Computed values

According to PBEsol, hexagonal TaC (space group P$\bar{6}$2m, #189) has an average volume per atom of 12 Å³/atom. As measured, TaC (Fm-3m) has a volume of 11.04 Å³/atom (diffraction).
At the HSE06+D3(BJ) level, monoclinic C$_{6}$N$_{6}$O$_{3}$ (space group P2$_{1}$, #4) (+2.25% biaxial strain parallel to (001), zero out-of-plane strain) shows a calculated direct band gap of 3.945 eV.